1. hexagonal W₃MoTe₈ in P6̄m2, +3% biaxial strain in the (0001) plane, other dimensions held: DFT (LDA) hole mass (harmonic mean over directions) 1.063 m_e
2. LuNi4P2 in P42/mnm: DFT (r2SCAN) calculated band gap 0.0 eV [measured: band gap = 0 eV (a metal, no gap)]
3. rhombohedral ScAlO₃ (scandium orthoaluminate) in R3c, +3.6% uniaxial strain along [11-20], other dimensions held: DFT (PBE) mean distance to the nearest neighbour 1.948 Å, shortest distance from Al to its first shell of neighbours 1.904 Å, longest distance from Al to its first shell of neighbours 2.049 Å
4. tetragonal YBa₂NbO₆ in P4/mmm: DFT (r2SCAN) energy of formation -3.3 eV per atom
5. monoclinic SiGe₇ in Cm, at 4 GPa: GFN1-xTB (tight binding) volume 23 Å³ per atom
6. orthorhombic Ti₂TaNbO₈ in Pnc2, on the lattice of Al2TaNbO8: DFT (LDA) (remark: doubtful) density of states within about 0.4 eV of the Fermi level 0.515 states/eV per atom
7. Mg2Zn2S3Se in P1, Cm order with 58% unlike pairs: PET-OMat-S (machine-learned potential) volume 23 Å³ per atom
8. rhombohedral LiGaTe₂ (lithium gallium ditelluride) in R3m: rev-vdW-DF2 density of states within about 0.2 eV of the Fermi level 0.444 states/eV per atom, mean Fermi velocity 5.731 10⁵ m/s